| crystal | space group | system | method | remark | result | experiment |
|---|---|---|---|---|---|---|
| BaAu<sub>2</sub>PbTe<sub>4</sub> (barium gold lead telluride) | I222 | - | HSE06 | - | Debye characteristic temperature from elastic data 106.3 K | - |
| Rh3Sn | P63/mmc | - | SCAN+rVV10 | - | DOS near E<sub>F</sub> (about ±0.2 eV) 0.758 states/eV per atom | - |
| BaO<sub>3</sub> (barium oxide) | Aea2 | at 10 GPa | r²SCAN | - | lowest ω<sub>opt</sub>(Γ) (< 0 if imaginary) -69.84 cm^-1; mean electronic dielectric constant ε<sub>∞</sub> 3.217; static refractive index n(0) averaged over directions 1.794 | - |
| La-Au-Pb compound LaAuPb | P6<sub>3</sub>mc | - | r²SCAN | - | lowest ω<sub>opt</sub>(Γ) (< 0 if imaginary) 53.05 cm^-1 | - |
| Ba2CdWO6 | I4/m | - | PBEsol | - | theoretical direct gap E<sub>g</sub>,dir 3.385 eV | - |
| At<sub>2</sub>Cl | C2 | - | rVV10 | - | V/N 39.7 A^3/atom | - |
| LaAuO<sub>3</sub> (lanthanum gold oxide) | Ama2 | - | HSE06 | - | mass per unit volume 8.445 g/cm^3; mean NN distance 2.070 angstrom; cell parameter a 5.675 angstrom; b lattice parameter 13.16 angstrom; unit cell dimension c 4.041 angstrom; average nearest-neighbor distance at the 4-coordinate Au site 1.983 angstrom | - |
| Cs<sub>2</sub>CaCl<sub>2</sub>I<sub>2</sub> | I4/mmm | -1.5% uniaxial strain along [100] | r²SCAN | - | low-frequency dielectric constant 6.0 | - |
| ordered In<sub>0.5</sub>Ga<sub>0.5</sub>As<sub>0.75</sub>Sb<sub>0.25</sub> | P3m1 | at 1 GPa | r²SCAN | - | lowest ω<sub>opt</sub>(Γ) (< 0 if imaginary) 29.36 cm^-1 | - |
| Cs<sub>2</sub>AuAlH<sub>6</sub> (cesium gold aluminum hydride) | Cm | on the lattice of Cs2AuGaH6 | PET-OMat-S (machine-learned potential) | doubtful: it relaxed to a cell whose proportions differ from the given one's by over 8% | lowest ω<sub>opt</sub>(Γ) (< 0 if imaginary) 30.78 cm^-1 | - |
| Li<sub>2</sub>AlIrO<sub>4</sub> (lithium aluminum iridium oxide) | P2/m | -2% biaxial strain in the (100) plane | PBEsol | - | low-frequency dielectric constant 15.5 | - |
| Ca-Au-Zn compound Ca<sub>2</sub>AuZn<sub>6</sub> | P-3m1 | - | SOGGA | - | theoretical band gap 0.00 eV | - |
| NaBiTe<sub>2</sub> (sodium bismuth telluride) | R3m | - | RS-DDH+SOC | - | theoretical band gap 0.65 eV | - |
| Nb<sub>2</sub>AlC (niobium aluminum carbide) | Cm | - | r²SCAN | - | V/N 14.5 A^3/atom | - |
| Zr-Nb-Pt compound ZrNb<sub>2</sub>Pt | P4<sub>2</sub>/mmc | - | PBEsol | - | V/N 17.7 A^3/atom | - |
| CaBiO<sub>2</sub>I | I4mm | - | PBEsol | - | lowest ω<sub>opt</sub>(Γ) (< 0 if imaginary) 50.81 cm^-1 | - |
| W-Pt-Cu compound WPt<sub>2</sub>Cu | P4/mmm | +1.5% biaxial strain in the (100) plane, other dimensions held | rev-vdW-DF2 | - | theoretical band gap 0.00 eV | - |
| Sr-Mg-Bi compound SrMg<sub>2</sub>Bi<sub>2</sub> | I4/mmm | +2% biaxial strain in the (001) plane | optB88-vdW | - | E(ε) − E(0) 5.227 meV atom⁻¹; average in-plane stress (tensile positive) 1.340 GPa | - |
| gold(III) fluoride | R-3m | - | HSE12 | - | V/N 17.6 A^3/atom | - |
| ordered In<sub>0.5</sub>Ga<sub>0.5</sub>S | Cm | on the lattice of InGaSe2 | HSE06+D3(BJ) | - | theoretical direct gap E<sub>g</sub>,dir 2.242 eV | - |
| mercury selenide | P3<sub>2</sub>21 | -0.75% uniaxial strain along [1-100] | SevenNet-l3i5 (machine-learned potential) | without LO-TO splitting | highest Γ-point phonon frequency 216 cm^-1 | unstrained HgSe (F-43m): highest zone-centre phonon 133 cm⁻¹ (90 K, Raman scattering) |
| GaSb<sub>3</sub>Se<sub>4</sub>Te<sub>2</sub> | R3m | - | HSE06 | doubtful: it includes the strain energy of another functional's geometry | formation enthalpy -0.20 eV atom⁻¹ | - |
| Nb<sub>2</sub>AuC (niobium gold carbide) | P6<sub>3</sub>/mmc | - | PBEsol | - | DOS near E<sub>F</sub> (about ±0.2 eV) 0.514 states/eV per atom; Hill shear modulus 84.09 GPa; aggregate Young's modulus Y (VRH) 223.0 GPa; second-order elastic constant C<sub>11</sub> 332.4 GPa; second-order elastic constant C<sub>12</sub> 135.0 GPa; second-order elastic constant C<sub>13</sub> 162.6 GPa | - |
| Y-Zr-Cu-Sn compound YZrCu<sub>2</sub>Sn<sub>2</sub> | P-6m2 | - | optB88-vdW | - | V/N 20.5 A^3/atom | - |